First-principles data

[DFT-PBE] PbAl2TiO6 (R32): formation energy = -2.4 eV per atom
[AM05] LiNa2CuSe2 (P-6m2): formation energy = -0.8 eV per atom
[revTPSS] ZrPdSe4 (P2/m) (remark: doubtful: it includes the strain energy of another functional's geometry): formation energy = -0.7 eV per atom
[PET-MAD-S 1.6+D3(BJ) (machine-learned potential)] β-trisilicon tetranitride, P63 starting geometry: formation energy = -1.4 eV per atom [experiment: formation enthalpy -828 kJ/mol (powder, 298.15 K, fluorine combustion calorimetry)]
[DFT-PBE] vacancy-ordered double perovskite K2PtBr6 (Fm-3m): formation energy = -1.1 eV per atom [experiment: formation enthalpy -1040 kJ/mol (single crystal, 298 K)]
[SevenNet-0 (machine-learned potential)] SmY2O4Cl (P4/mmm): formation energy = -3.3 eV per atom
[MACE-MPA-0 (machine-learned potential)] L12 NbCo3: formation energy = -0.1 eV per atom [experiment: NbCo3 (phase not stated): formation enthalpy -14.1 kcal/mol (298 K)]
[MACE-MPA-0+D3(BJ) (machine-learned potential)] ordered CuCl0.5I0.5 (P4mm): formation energy = -0.4 eV per atom
[DFT (LDA)] cadmium silicon diphosphide (CdSiP2) (P3m1): formation energy = 0.0 eV per atom [experiment: CdSiP2 (I-42d): formation enthalpy -108.8 kJ/mol]
[DFT-PBE] SrBeO2 (Cmcm): formation energy = -2.6 eV per atom
[DFT-PBEsol] HfSiC2 (R3m): formation energy = 0.0 eV per atom
[DFT-PBEsol] Hf2W2C3 (R-3m) (remark: doubtful: it includes the strain energy of another functional's geometry): formation energy = -0.3 eV per atom
[DFT (LDA)] Fe2Co2Ni (I4mm): formation energy = 0.0 eV per atom
[DFT-PBE] Ag4OS (P-43m): formation energy = -0.1 eV per atom
[PET-MAD-S 1.6 (machine-learned potential)] Ti6NbN7 (R-3m): formation energy = -1.9 eV per atom
[MACE-MPA-0 (machine-learned potential)] Al3PNSb (Imm2) (remark: doubtful: it relaxed to a cell whose proportions differ from the given one's by over 8%): formation energy = -0.5 eV per atom